DFT results

GGA-PBE run on Ag₃Cu₃Sn₂ in Pm, #6, +3% strain applied along the [100] axis finished: atomic volume = 17.2 A^3/atom
GGA-PBE run on anatase titania, under 3 GPa finished: a = 3.792 Å, c-axis lattice parameter = 9.599 Å, calculated density = 3.842 g/cm^3, mean nearest-neighbour (NN) spacing = 1.939 Å, mean distance d_avg of the 6 nearest atoms from the Ti site = 1.958 Å [measured: TiO2 (anatase, I41/amd) at ambient pressure: a = 3.782, c = 9.502 Å (single crystal, diffraction), density = 3830 kg/m³, or 3.83 g/cm³]
GGA-PBE run on ScIn2AlO6 in R3 finished: calculated Eg (direct) = 3.044 eV
GGA-PBE run on Mn₂PSbS₆, isolated sheet (remark: doubtful) finished: valence band maximum below the vacuum level = 4.90 eV